Task: estimate the r²SCAN result for Ba$_3$OS$_2$ (P-3m1, No. 164) (+1.6% uniaxial deformation along [1-100]).
Answer: volume 28.8 Å³/atom

As measured, HfS2 (1T octahedral layered, P-3m1) at ambient pressure has a band gap of 1.96 eV.
Q: What does GW (G0W0@r2SCAN) give for HfS2 (R-3m) (at 0.5 GPa)?
A: The theoretical band gap is 2.10 eV.